Calculated properties

| compound | space group | case | method | theoretical band gap [eV] | measured |
|---|---|---|---|---|---|
| CrIrAu2 | P4/mmm, no. 123 | - | PBEsol+SOC | 0.0 | - |
| pilsenite (Bi4Te3) | - | at 1.5 GPa | rVV10 | 0.0 | - |
| ScNb2Pt6Ni3 | C2/m, no. 12 | - | HSE06 | 0.0 | - |
| SnPb3SSe3 | R3m | - | MS0 | 0.3 | - |
| ZnCdHgO3 | P1, no. 1 | - | HSE06 | 0.6 | - |
| Rh7Sn | Fm-3m, no. 225 | - | LAK | 0.0 | - |
| Na2LiAgBe4Sb4 | C2/m, no. 12 | - | B3LYP | 1.5 | - |
| chalcopyrite ZnGeAs2 | I-42d, no. 122 | -3% uniaxial strain along [100] | HSE06 | 1.0 | unstrained ZnGeAs2 (chalcopyrite, I-42d): band gap 1.16 eV |
| Pb2AlNbO6 | Fm-3m, no. 225 | - | GW (G0W0@PBEsol) | 3.3 | - |
| ZrSe2 | P63mc, no. 186 | - | r²SCAN+rVV10 | 0.8 | ZrSe2 (1T, P-3m1): band gap 1.1 eV |
| B27 HfB | - | - | HSE06 | 0.0 | HfB (cubic, Fm-3m): band gap 0 eV (a metal, no gap) |
| In2Al3As3P2 | R3m, no. 160 | - | r²SCAN+rVV10 | 1.8 | - |
| Cu6Ge2S | P-62m, no. 189 | on the lattice of Pd6Ge2S | PBEsol | 0.0 | - |
| CdZnSeTe | Pmm2 | +2% biaxial strain in the (001) plane | SOGGA | 0.6 | - |
| Ga2AlN3 | P3m1, no. 156 | +1% uniaxial strain along [0001] | LDA | 2.3 | Ga2AlN3 (alloy, P63mc): band gap 4.09 eV (film, photoluminescence peak) |
| Nb7Mo | I4/mmm, no. 139 | - | r2SCAN | 0.0 | - |
| Zr2VCr | R-3m, no. 166 | - | HISS | 0.0 | - |
| scheelite YNbO4 | - | - | N12-SX | 5.8 | YNbO4 (monoclinic fergusonite, C2/c): band gap 4.55 eV (powder, UV-vis diffuse reflectance) |
| Ba2Cu3AgO4 | C2/m, no. 12 | +2% uniaxial strain along [010], other dimensions held | HSE06 | 2.8 | - |
| InAl3P3As | Amm2, no. 38 | - | PBEsol+D3 | 0.9 | - |
| Co2NiSi3 | C2/m | - | HSE06 | 0.0 | - |
| delafossite AgAlO2 | R-3m | +1.6% biaxial strain in the (0001) plane, other dimensions held | OFR2 | 1.6 | unstrained AgAlO2 (3-layer polytype, R-3m): band gap 3.2 eV (powder, diffuse reflectance) |
| CdBe3S3Se | Pmm2 | +3% uniaxial strain along [100] | LDA | 2.4 | - |
| Fr2Ag3Cl5 | C2/m, no. 12 | - | HSE06 | 3.7 | - |
| BaSrAlNbO6 | F-43m, no. 216 | - | LDA | 3.1 | - |
| InGa3N4 | P-43m | -1% uniaxial strain along [110] | CAM-B3LYP | 5.0 | In0.25Ga0.75N (alloy, wurtzite, P63mc): band gap 2.71 eV (film, spectroscopic ellipsometry) |
| Sc2CS | R3m, no. 160 | +1% biaxial strain in the (0001) plane | HSE06 | 0.9 | - |
| Cs3KAu2AsP | Pm, no. 6 | - | PBEsol0 | 2.0 | - |
| Ac2NOBr | I-4m2, no. 119 | - | r²SCAN+D3(BJ)-ATM | 1.3 | - |
| Hf4PdHg | P4/mmm | - | HSE06 | 0.0 | - |
| SiSSe | Ima2, no. 46 | at 4 GPa | GLLB-SC | 3.3 | - |
| Be2Si2PSb3 | C2, no. 5 | - | PBEsol | 0.4 | - |